Calculated properties

Crystal, Space group, Method, Atomic volume [Å3/atom], observed
orthorhombic N1 Pd1 Zr3, No. 63, r²SCAN, 17, -
MgFeSi2O6, C2/c, r2SCAN+U, 11, -
TbCuS2, P21/c, r²SCAN, 19, volume = 18.56 Å³/atom (diffraction)
tetragonal Co1 Mn5, No. 123, r²SCAN, 14, -